Formula, Space group, Case, Theory, Remark, Result, experimental value
SnHfO4, "I4_1/a, no. 88", -, GGA-PBE, -, calculated density 8.598 g/cm³; mean nearest-neighbour (NN) spacing 2.028 Å; lattice parameter a 5.113 Å; cell parameter along the c axis 10.67 Å; smallest separation between any tin atom and another atom 2.008 Å, -
Mo4S3Se4Te, Cm, +1.6% uniaxial strain along [010], r2SCAN+D3(BJ), -, "hole effective mass (harmonic mean over directions) 0.937 m_e; strain energy per atom 2.641 meV/atom; uniaxial stress (+ tensile, − compressive) 2.703 GPa", -
Cu6Gd2P5, "I4/mmm, no. 139", -, PBE+U, -, "calculated band gap on the k-point mesh, which may exceed the true gap (0 if below 0.1 eV) 0.00 eV", -
AlGa3O6, "R3, no. 146", ε_biax = +1.5% in the (0001) plane, HSE06@PBE, -, calculated direct band gap 4.427 eV, "Al0.5Ga1.5O3 (alloy, monoclinic beta, C2/m): band gap = 5.15 eV (film, XPS energy loss onset)"
ZrHf3O8, "Amm2, no. 38", -, GGA-PBEsol, -, heat of formation -3.51 eV atom⁻¹, -
6H-ZnS, -, relaxed from P63mc polymorph 1, LDA, doubtful: it includes the strain energy of another functional's geometry, E − E_WZ -2.52 meV/atom, -
Mg7CdS6Te2, "P3m1, no. 156", -, GGA-PBEsol, -, average volume per atom 25.2 Å³ per atom, -
orthorhombic SnAg3, -, ε_biax = -0.75% in the (001) plane, GGA-PBE, -, average volume per atom 19.3 Å³ per atom, unstrained SnAg3 (Pmmn): volume = 18.49 Å³/atom (diffraction)